Calculated properties

1. Ga2ScN3 [P63mc, #186], lattice fixed to that of Ga2AlN3: DFT-PBE mean nearest-neighbour (NN) spacing 1.926 angstrom, mean distance between the scandium site and the 4 closest atoms 1.999 angstrom
2. ZrSeN2S [I-4m2, #119]: DFT-PBEsol unit-cell parameter a 3.629 angstrom, lattice parameter c 11.82 angstrom, ρ_calc 4.915 g/cm3, mean nearest-neighbour (NN) spacing 2.102 angstrom
3. MoCrO3S3 [Pm, #6]: LDA+U (remark: doubtful: the gap is so narrow that the bands may be crossed or inverted) calculated E_gap 0.10 eV
4. ordered Sn0.5Si0.5O2 [Pnc2, #30]: rigid-ion Morse (force field) (remark: doubtful: it relaxed to a cell whose proportions differ from the given one's by over 8%) G_Hill 106.7 GPa, aggregate Young's modulus Y (VRH) 266.2 GPa, Poisson's ratio νH in the Hill approximation 0.247, aggregate compressional wave velocity VP 7.572 km/s, shear sound speed (polycrystalline) 4.387 km/s, Debye temperature from elastic constants 661.6 K
5. Co2NiSi6 [I4/mmm, #139]: DFT-PBE electronic density of states near the Fermi level (within about 0.2 eV) 0.255 states/eV per atom
6. ordered In0.5Ga0.5Te [Pm, #6]: PBE+D3(BJ) ρ_calc 5.638 g/cm3, mean nearest-neighbour (NN) spacing 2.652 angstrom, unit-cell parameter a 7.281 angstrom, cell parameter along the b axis 4.189 angstrom, lattice parameter c 8.829 angstrom, interaxial angle β in the conventional cell 105.9 °
7. antiperovskite Mn3GaC [Pm-3m, #221]: DFT-PBE magnetic moment 0.85 μB per atom; vs experimental value: saturation moment per atom 0.852 μB (cubic perovskite, ferromagnetic cubic phase)
8. wurtzite GaP [P63mc], -2% biaxial strain in the (10-10) plane: GFN1-xTB (tight binding) (remark: without LO-TO splitting) ω_max(Γ) 336 cm⁻¹; vs experimental value: unstrained GaP (zinc blende, F-43m): highest zone-centre phonon 367.3 cm⁻¹ (300 K, Raman scattering)
9. Co2C [Pnnm, #58], +4.5% [001]/[010] shear strain: WC electronic density of states near the Fermi level (within about 0.2 eV) 0.940 states/eV per atom
10. SrGaGeH [P3m1, #156]: DFT-PBEsol (remark: without LO-TO splitting) ω_max(Γ) 1127 cm⁻¹
11. GaB2Sb3 [Cc, #9]: PBEsol+D3(BJ) effective mass of electrons 0.28 m0
12. pyrite-type SnO2 [Pa-3, #205]: PBE0@PBE calculated minimum direct band gap 3.186 eV; vs experimental value: SnO2 (P42/mnm): band gap 3.5 eV (approximate)
13. ZrSi3O8 [Fmm2, #42]: DFT-PBEsol (remark: without LO-TO splitting) ω_max(Γ) 1178 cm⁻¹
14. BaMnSb2 [I4/mmm, #139], uniaxial [110] strain of +1%: DFT-PBEsol magnetic moment 0.00 μB per atom
15. Mg2Zn4S5Se [P3m1, #156]: DFT-PBE hole effective mass mh* harmonically averaged over directions 0.652 m0
16. SbTe4 [P4/mcc], +0.8% biaxial strain in the (001) plane: DFT-PBEsol (remark: doubtful) electronic density of states near the Fermi level (within about 0.2 eV) 0.403 states/eV per atom, elastic strain energy 1.801 meV per atom